Computed values

At the DFT-LDA level, trigonal TaTi₂C₂N (P3̄m1, trigonal) (remark: doubtful: it includes the strain energy of another functional's geometry) shows a formation energy of -1.28 eV/atom. As measured, GaAs (F-43m) has a band gap of 1.43 eV (bulk). According to GGA-PBE, zincblende GaAs has a computed min. direct gap of 0.146 eV. At the DFT-LDA level, hexagonal LaTe (P6₃/mmc, hexagonal) (remark: doubtful) shows an average v_F of 3.795 10⁵ m/s. Experimentally, CsAu (Pm-3m) has a volume of 38.71 Å³/atom (diffraction). At the SevenNet-0+D3(BJ) (machine-learned potential) level, CsAu (Pm-3m) shows a volume of 38.6 Å^3/atom. At the PET-OMAD-S (machine-learned potential) level, Heusler HfPd₂Al (remark: without LO-TO splitting) shows a highest Γ-point phonon frequency of 239 cm⁻¹. As measured, ReO3 (Pm-3m) has a volume of 13.02 Å³/atom (diffraction). According to r2SCAN meta-GGA, cubic ReO₃ (Pm3̄m, cubic) has a volume of 13.3 Å^3/atom. According to DFT-LDA, beta-CoGa has a stiffness matrix element C44 of 127.3 GPa, a ν (Hill average) of 0.345, a longitudinal wave velocity of the polycrystalline aggregate of 5.772 km s⁻¹, a transverse sound velocity v_t of the polycrystalline aggregate of 2.807 km s⁻¹ and a Debye characteristic temperature from elastic data of 419.8 K. In experiments on NaF (Fm-3m), a = 4.62 Å (cubic) and the density is 2.77 g/cm³. According to GGA-PBEsol, rock-salt NaF (Fm-3m) has a lattice constant a of 4.646 Å, a volumetric mass density of 2.782 g cm⁻³ and a nearest-neighbor distance averaged over all atoms of 2.323 Å. At the r2SCAN meta-GGA level, trigonal MgZnO₂ (P3m1, trigonal) (+3% strain applied along the [0001] axis) shows an electron band mass of 0.28 mₑ. When BeSe (F-43m) is measured, the smallest direct gap is 5.5 eV (zincblende, direct gap at zone centre). According to GW (G₀W₀@LDA), B3 BeSe has a computed min. direct gap of 5.594 eV. According to PET-OMAD-S (machine-learned potential), delafossite CuInO₂ has a bulk modulus K of 132 GPa. According to PET-OMAD-S (machine-learned potential), tetragonal ZrTiN₂ (P4/mmm, tetragonal) has a VRH shear modulus G of 145.3 GPa, a Hill Young's modulus E_H of 366.8 GPa, a highest Gamma-point phonon wavenumber of the calculated cell of 586.8 cm⁻¹, an alloy formation enthalpy from the Fm3̄m parent compounds TiN and ZrN of 76.44 meV/atom, a ν (Hill average) of 0.262 and a longitudinal wave velocity of the polycrystalline aggregate of 8.315 km s⁻¹. Experiment gives BN (F-43m) a = 3.616 Å (zincblende, X-ray powder diffraction) and a density of 3.48 g/cm³ (cubic, theoretical full density). At the GGA-PBEsol level, BN (F-43m) shows a lattice constant a of 3.607 Å, a volumetric mass density of 3.511 g cm⁻³, a nearest-neighbor distance averaged over all atoms of 1.562 Å, a shortest center-to-vertex distance in the N coordination polyhedron of 1.562 Å and a maximum distance from N to its first-shell neighbors of 1.562 Å. At the PET-OMat-S (machine-learned potential) level, cubic MgPb₃Se₄ (Pm3̄m, cubic) shows a VRH shear modulus G of 25.86 GPa, a Hill Young's modulus E_H of 65.95 GPa, a highest Gamma-point phonon wavenumber of the calculated cell of 98.40 cm⁻¹, a ν (Hill average) of 0.275, a longitudinal wave velocity of the polycrystalline aggregate of 3.435 km s⁻¹ and a transverse sound velocity v_t of the polycrystalline aggregate of 1.913 km s⁻¹. In the lab, unstrained ZnO (zinc blende, F-43m) shows a band gap of 3.27 eV. According to PBE0@PBE, cubic ZnO (F4̄3m, cubic) (+2% strain applied along the [001] axis) has a computed min. direct gap of 3.146 eV. According to PET-OMat-S (machine-learned potential), B2 LiMg (Pm3̄m, cubic) has a volume of 20.1 Å^3/atom.